Computed values

rhombohedral Na2BiSbO6 [R3, no. 146] was studied in PBE, where its cell volume per atom equals 14 Å³ per atom. Within MACE-MPA-0 (machine-learned potential), TiZrO4 [I41/a] is found to have a cell volume per atom of 11 Å³ per atom. monoclinic ordered CoGe0.5Si0.5 [P2_1, no. 4] (ε_biax = -1.6% in the (100) plane) was studied in PBEsol, where its strain-induced change in total energy equals 6.828 meV/atom and its half-trace of the in-plane stress tensor (compression negative) equals -6.135 GPa. CaF2-type PtGa2 was studied in r2SCAN, where its cell volume per atom equals 17 Å³ per atom. Experiment gives it a volume of 17.21 Å³/atom (diffraction). orthorhombic Ba3ZrTi2O9 [Amm2, no. 38] (under biaxial strain of +2% in the (001) plane, other dimensions fixed) was studied in rigid-ion Morse (force field) (remark: doubtful), where its strain-induced change in total energy equals 12.82 meV/atom and its half-trace of the in-plane stress tensor (compression negative) equals 7.253 GPa. tetragonal WCu [P4/nmm, no. 129] was studied in MACE-MPA-0 (machine-learned potential), where its energy per atom referenced to the CuPt-type structure equals -80.80 meV/atom. GaSc3N4 [Pmm2] (at 4 GPa) was studied in PBE, where its lattice parameter a equals 3.594 Å, its lattice parameter b equals 4.485 Å, its unit-cell edge length c equals 6.330 Å, its crystal density equals 4.241 g/cc, its average distance from each atom to its closest neighbor equals 2.065 Å and its shortest bond length from Sc to its first coordination sphere equals 2.057 Å. tetragonal PbSnSeTe [P4/mmm, no. 123] (ε_biax = +3.6% in the (001) plane) was studied in PBE, where its cell volume per atom equals 34 Å³ per atom. Within HSE03, ScPb2NbO6 [Pmm2] (-1.6% uniaxial strain along [010]) is found to have a computed band gap Eg of 3.2 eV. In experiments on unstrained ScPb2NbO6 (alloy, Pm-3m), the band gap is 3.2 eV (optical absorption edge). orthorhombic MgAgP [Pnma, no. 62] (ε_biax = +1.5% in the (001) plane) was studied in PBE (remark: without LO-TO splitting), where its highest-frequency Γ mode without LO–TO splitting equals 304 cm⁻¹. Within PBEsol, monoclinic ordered Ta1.5Nb0.5O5 [Pm, no. 6] (ε_biax = -1% in the (001) plane) is found to have a cell volume per atom of 14 Å³ per atom. Within PBE, NbWCr2N2 [P4/nmm] (+1.5% biaxial strain in the (100) plane) is found to have a mean density of states in a window of roughly ±0.4 eV centred on EF of 0.463 states/eV per atom, a strain-induced change in total energy of 7.550 meV/atom and a half-trace of the in-plane stress tensor (compression negative) of 7.247 GPa. orthorhombic SnSi5Ge6 [Pmm2, no. 25] was studied in GLLB-SC, where its hole effective mass (harmonic mean over directions) equals 0.161 m0. Within PBE, hexagonal PrMn3As2 [P6/mmm, no. 191] is found to have a cell volume per atom of 16 Å³ per atom. GaAlN2 [P3m1] was studied in r2SCAN, where its cell volume per atom equals 11 Å³ per atom. Hf3Co4Ni2Si6 [Fmmm] was studied in PBEsol, where its cell volume per atom equals 13 Å³ per atom. monoclinic ordered Hf0.25Zr0.75S2 [C2/c, no. 15] was studied in MACE-MPA-0+D3(BJ) (machine-learned potential), where its formation energy equals -1.5 eV atom⁻¹. hexagonal cobalt monoboride [P6_3/mmc, no. 194] was studied in LAK, where its cell volume per atom equals 8 Å³ per atom. Measurements on CoB (Pnma) find a volume of 7.86 Å³/atom (diffraction). trigonal ordered Ge0.5Sn0.5Ta2C2 [P3m1, no. 156] was studied in r²SCAN+rVV10, where its mean density of states in a window of roughly ±0.2 eV centred on EF equals 0.264 states/eV per atom. Within PBEsol, tetragonal perovskite lead titanate is found to have a K0 of 81 GPa. As measured, PbTiO3 (P4mm) has a bulk modulus of 85.7 GPa (tetragonal perovskite, X-ray diffraction). Within PBE, orthorhombic CoNiCu2 [Pmm2, no. 25] (+0.5% axial strain in the [001] direction) is found to have a lattice parameter a of 2.487 Å, a lattice parameter b of 4.222 Å, a unit-cell edge length c of 4.384 Å, a crystal density of 8.828 g/cc, an average distance from each atom to its closest neighbor of 2.487 Å and a shortest bond length from Co to its first coordination sphere of 2.487 Å. trigonal IrNi2Si6 [P-3m1, no. 164] was studied in SevenNet-0 (machine-learned potential), where its C44 equals 10.17 GPa, its Poisson's ratio from the Hill-averaged bulk and shear moduli equals 0.474, its aggregate compressional wave velocity VP equals 5.263 km/s, its transverse wave speed cT in a polycrystalline solid equals 1.179 km/s and its Debye characteristic temperature from elastic data equals 166.1 K. Ru3Ni [P-6m2] (+1% biaxial strain in the (0001) plane) was studied in PBEsol, where its cell volume per atom equals 13 Å³ per atom. Within GFN1-xTB (tight binding), orthorhombic ordered Si0.5Ge0.5 [Ama2, no. 40] (-0.8% axial strain in the [100] direction) is found to have a strain-induced change in total energy of 0.527 meV/atom and a uniaxial stress (+ tensile, − compressive) of -0.904 GPa. Within PBE, PtRuGeSi [P21] (on the lattice of PtNiGeSi) is found to have an average distance from each atom to its closest neighbor of 2.410 Å and a mean Ru-site bond distance (CN = 12) of 2.748 Å. Within PBE, monoclinic ZrCS [C2/m, no. 12] (ε_biax = -2% in the (001) plane) is found to have a cell volume per atom of 15 Å³ per atom. rhombohedral AgIn2Sn [R3m, no. 160] was studied in SevenNet-l3i5 (machine-learned potential), where its formation energy equals 0.0 eV atom⁻¹. Within r2SCAN, Y2Se2HI [Pmm2] (remark: doubtful: it includes the strain energy of another functional's geometry) is found to have a formation energy of -1.7 eV atom⁻¹. Within SevenNet-0+D3(BJ) (machine-learned potential), monoclinic ordered Sb2S1.5Te1.5 [C2/m, no. 12] is found to have a K0 of 34 GPa. orthorhombic ordered Mg0.5Hg0.5Se0.5Te0.5 [Pmm2, no. 25] (fixed MgMnSeTe cell) was studied in LDA, where its computed band gap Eg equals 0.5 eV. Within GW (G₀W₀@PBE), wurtzite gallium phosphide (+1% axial strain in the [1-100] direction) is found to have a computed direct band gap of 2.045 eV. Experiment gives GaP (P63mc) a band gap of 2.19 eV (nanostructure, film, 10 K, photoluminescence excitation). Within PET-OMAD-S (machine-learned potential), Na2Nb3S6Te [P-62m] is found to have a formation energy of -1.2 eV atom⁻¹.